Simulation summary

Compound; Symmetry; System; Method; Remark; Result; lab value
orthorhombic InS; -; W at the In position, 1 out of 16; DD-r2SCANH; doubtful; "computed widest gap near the Fermi level 0.440 eV; computed gap between filled and empty levels 0.440 eV"; undoped InS (orthorhombic, Pnnm): band gap = 1.9 eV
rock-salt PbSe; Fm-3m; -; HISS; -; "shear modulus (Hill average) 32.03 GPa; Young's modulus (Hill average) 80.29 GPa; elastic constant C11 133.8 GPa; elastic constant C12 14.41 GPa; elastic constant C44 20.54 GPa; Poisson's ratio (Hill average) 0.253"; shear modulus = 25.3 GPa (300 K, from measured sound speeds, ultrasonic pulse-echo), Young's modulus = 66.9 GPa (clausthalite), C11 = 123.7 GPa (300 K), C12 = 19.8 GPa (rock salt, 195.8 K), C44 = 15.91 GPa (298 K), Poisson's ratio = 0.27 (polycrystal, PECS sintered)
Y5HfN6; No. 12; (010) face, 10.1 Å slab; HSE12s; doubtful: it includes the strain energy of another functional's geometry; surface energy 2.18 J/m2; -
CrIrAl2; No. 225; (110) face, 4.2 Å slab; HSE06 hybrid DFT; doubtful: it includes the strain energy of another functional's geometry; surface energy 1.82 J/m2; -
Mg3TaPd4; P4/mmm; (110) surface, 6.2 Å film; HSE06 hybrid DFT; -; work function 4.07 eV; -
VWIr2; No. 74; -; DFT-LDA; doubtful: it includes the strain energy of another functional's geometry; energy of mixing from VIr and WIr in the Cmmm structure 23.48 meV/atom; -
Sc8C2N3; No. 12; -; r2SCAN meta-GGA; -; shortest distance between two atoms 2.203 Å; -
Cr3Si-type Mo3Pt; -; As at the Pt position, 12.5% As-doped; GGA-PBEsol; -; density of states within about 0.4 eV of the Fermi level 0.895 states/eV per atom; -
Zr2Ti3C5; No. 166; neutral vacant C site (site 2 of 3), 40-atom host supercell; r2SCAN meta-GGA; -; density of states within about 0.4 eV of the Fermi level 0.186 states/eV per atom; -
HfSn3S7Te; No. 156; In at the Hf position, 1 out of 4; HSE06+D3(BJ); -; density of states within about 0.4 eV of the Fermi level 0.119 states/eV per atom; -
Cs2MnF2Cl4; No. 139; neutral vacant F site, 36-atom host supercell; DD-r2SCANH; -; "computed widest gap near the Fermi level 3.090 eV; computed gap between filled and empty levels 3.090 eV; net spin moment of the cell 13 μB; largest spin moment on one atom 3.668 μB"; -
La2Pd2PAsO2; No. 99; -; GGA-PBEsol; -; density of states within about 0.4 eV of the Fermi level 0.407 states/eV per atom; -
FeW3; No. 225; -; rVV10; -; "density of states within about 0.2 eV of the Fermi level 0.578 states/eV per atom; mean Fermi velocity 3.245 10⁵ m/s; spin polarisation near the Fermi level 29.05 %; largest spin moment on one atom 1.716 μB"; -
V3S4; P63/m; O substituting for S (6-fold site), 1 in 16; r2SCAN meta-GGA; -; density of states within about 0.4 eV of the Fermi level 0.544 states/eV per atom; -
PtNi5; P4/mmm; (110) surface, 7.3 Å film; r2SCAN meta-GGA; -; work function 5.02 eV; -
Ga6Al2P2SiSb5; No. 38; dopants far apart; rMS-RPBEl; doubtful: it includes the strain energy of another functional's geometry; interaction energy of the pair (negative for attraction) 0.092 eV; -
Y4N2Te3; No. 12; (010) face, 4.0 Å slab; HSEsol; -; computed band gap 2.91 eV; -
Th3P4-type La3Te4; -; Br at the Te position, 1 out of 16; optPBE-vdW; -; density of states within about 0.4 eV of the Fermi level 0.882 states/eV per atom; -
Sn3GeSi2; No. 119; neutral interstitial Sn, 30-atom host supercell; r2SCAN meta-GGA; -; largest shift of a host atom 2.547 Å; -
GaAl2N3; No. 129; neutral vacant Ga site, 48-atom supercell, referenced to the pure elements; r2SCAN+D4; doubtful: it includes the strain energy of another functional's geometry; defect formation energy 5.31 eV; -
MgHgS2; No. 8; -; PET-OMAD-S (machine-learned potential); -; lowest optical phonon at the zone centre (negative if imaginary) 46.77 cm⁻¹; -
Ir3Ni; I4/mmm; (100) surface, 5.6 Å film; optPBE-vdW; -; density of states within about 0.2 eV of the Fermi level 1.495 states/eV per atom; -
Si; No. 12; neutral Si vacancy (site 2 of 3), 54-atom supercell, referenced to the pure elements; MACE-MPA-0 (machine-learned potential); -; defect formation energy 2.47 eV; -
Fe2Pt2PdNi; Cm; (010) surface, 7.6 Å film; r2SCAN meta-GGA; -; "density of states within about 0.2 eV of the Fermi level 0.724 states/eV per atom; spin polarisation near the Fermi level -68.45 %; largest spin moment on one atom 3.515 μB"; -
AgCu4Bi; No. 216; Mg at the Ag position, 1 out of 4; rev-vdW-DF2; -; substitution energy -0.54 eV; -
Cu3AsS4; No. 215; In at the As position, 1 out of 4; vdW-DF-C09; doubtful: it includes the strain energy of another functional's geometry; substitution energy -1.33 eV; -
Nb2Mo2WAl; No. 8; -; revTPSS; -; density of states within about 0.4 eV of the Fermi level 0.824 states/eV per atom; -
Ta5Ru6Cu; No. 71; -; r2SCAN meta-GGA; -; energy of formation -0.38 eV/atom; -
Ca2SnO4; No. 55; Zr at the Sn position, 1 out of 4; DFT-LDA; doubtful: it includes the strain energy of another functional's geometry; substitution energy -5.26 eV; -
CeCu2Si2; I4/mmm; (100) surface, 6.0 Å film; DFT-LDA; -; work function 4.20 eV; -
La4PdPtN4; No. 65; -; r2SCAN meta-GGA; -; mean distance from Pd to its 2 nearest neighbours 2.121 Å; -
Ag2HfS2Se; No. 12; -; HSE06 hybrid DFT; -; energy of formation -0.87 eV/atom; -